{"formula": "Al₂AsGaP₂", "sg": "I-4m2, No. 119", "case": "+1.5% biaxial strain in the (001) plane", "xc": "PBEsol", "theoretical smallest valence-to-conduction band gap at the same k-point [eV]": 1.403}
{"formula": "IrPS", "sg": "P213", "xc": "r2SCAN", "theoretical smallest valence-to-conduction band gap at the same k-point [eV]": 2.612}
{"formula": "ordered Ba₀.₅Sr₀.₅Te", "sg": "R-3m, No. 166", "xc": "HSE06", "theoretical smallest valence-to-conduction band gap at the same k-point [eV]": 2.971}
{"formula": "skippenite (Bi2Se2Te)", "sg": "R-3m", "case": "+1.5% biaxial strain in the (0001) plane", "xc": "DD-r²SCANH", "theoretical smallest valence-to-conduction band gap at the same k-point [eV]": 1.101, "measured": "unstrained Bi2Se2Te (alloy, R-3m): band gap = 0.25 eV (ARPES at 10-80 K)"}
{"formula": "ordered Al₀.₂₅In₀.₇₅N", "sg": "P-43m, No. 215", "xc": "HSE06", "theoretical smallest valence-to-conduction band gap at the same k-point [eV]": 1.566}
{"formula": "Ca2MgH6", "sg": "P-3m1", "xc": "HSE06", "theoretical smallest valence-to-conduction band gap at the same k-point [eV]": 3.692}
{"formula": "KBaSeBr", "sg": "P4/mmm", "case": "on the lattice of KBaSeCl", "xc": "M06-2X", "theoretical smallest valence-to-conduction band gap at the same k-point [eV]": 5.239}
{"formula": "Cl₂LiO₄Sb₃", "sg": "Amm2, No. 38", "case": "+2% biaxial strain in the (100) plane", "xc": "HSE06", "theoretical smallest valence-to-conduction band gap at the same k-point [eV]": 3.427, "strain-induced change in total energy [meV per atom]": 4.964, "direction-averaged in-plane stress σ_ip (positive for tension) [GPa]": 2.263}